DFT results

formula & symmetry & observed & method & energy of formation [eV per atom] \\
\hline
TlBiTe2 & R-3m & - & optB86b-vdW & -0.29 \\
CsCl-type AlFe & - & formation enthalpy = -50 kJ/mol (thermochemical measurement) & BEEF-vdW, with its ensemble's spread & -0.29 \\
stibnite-type Bi$_{2}$S$_{3}$ & - & formation enthalpy = -143.1 kJ/mol (298 K, tabulated standard enthalpy of formation) & GGA-PBEsol & -0.39 \\
MnSiO3 & P21/c & MnSiO3 (P-1): formation enthalpy = -301.3 kcal/mol (291 K, crystalline) & vdW-DF3-opt2 & -2.34 \\
HoRh & Pm-3m & formation enthalpy = -174 kJ/mol (298 K, high temperature calorimetry) & BEEF-vdW & -0.94 \\
vacancy-ordered double perovskite Cs$_{2}$TeI$_{6}$ & - & - & r²SCAN+rVV10, corrected for spin-orbit coupling & -0.94 \\
C-type Y$_{2}$O$_{3}$ & - & formation enthalpy = -455.4 kcal/mol (cubic, 298 K) & r²SCAN+D3 & -3.91 \\
Ag$_{2}$KPS$_{4}$ & I$\bar{4}$2m & - & rev-vdW-DF2 & -0.51 \\
EuIrGe3 & I4mm & - & LDA & -0.68 \\
YB4 & P4/mbm & formation enthalpy = -261.7 kJ/mol (UB4 type, 298 K, reaction calorimetry with Pt) & vdW-DF2 & -0.56 \\
wolframite-type manganese tungstate & - & formation enthalpy = -1305 kJ/mol (monoclinic, 298 K) & PBE0 & -2.17 \\
EuSe$_{2}$ & I4/mcm & - & HSE06 & -1.49 \\